- Ti2C (P-31m), on the lattice of W2C: WC calculated energy band gap 0.00 eV
- Pb5Si3 (Amm2): r2SCAN+SOC calculated energy band gap 0.00 eV
- InSSb3Se2Te3 (Cm): optB88-vdW calculated energy band gap 0.53 eV
- In4Sc4TiZr3 (C2/m): GGA-PBEsol calculated energy band gap 0.00 eV
- O2W (Fm-3m), -0.5% biaxial strain in the (001) plane: HSE06 hybrid DFT calculated energy band gap 0.00 eV
- Cu2GeSTe2 (Cm): r2SCAN+D3(BJ)-ATM calculated energy band gap 0.00 eV
- CsCl-type KH (Pm-3m): HSE06 hybrid DFT calculated energy band gap 3.18 eV
- AuBrClINa4 (P2/m), +1.6% uniaxial strain along [001]: PBE0 calculated energy band gap 3.48 eV
- Al2GaP3 (Imm2): DSH calculated energy band gap 2.36 eV
- Al2In2NSb3 (P-4m2): r2SCAN+SOC calculated energy band gap 0.00 eV
- Mo2SSe2Te (R3m), -1.2% biaxial strain in the (0001) plane: r2SCAN+D3(BJ) calculated energy band gap 0.75 eV
- tetradymite-type Sb2SeTe2 (R-3m), +4.5% shear strain between [1-100] and [0001]: r2SCAN+D3(BJ) calculated energy band gap 0.18 eV; vs measured: unstrained Sb2SeTe2 (R-3m): band gap 0.34 eV (296 K, optical transmission)
- Cu2SnO2 (C2/c): HISS calculated energy band gap 2.03 eV
- N4RuTiW2 (Pmm2), on the lattice of TiNbW2N4: HSE06 hybrid DFT calculated energy band gap 0.00 eV
- Al2InN4Sc (R3m), +0.5% biaxial strain in the (0001) plane: HSE06 hybrid DFT calculated energy band gap 2.76 eV
- CaGaTi (P4/nmm): vdW-DF3-opt2 calculated energy band gap 0.00 eV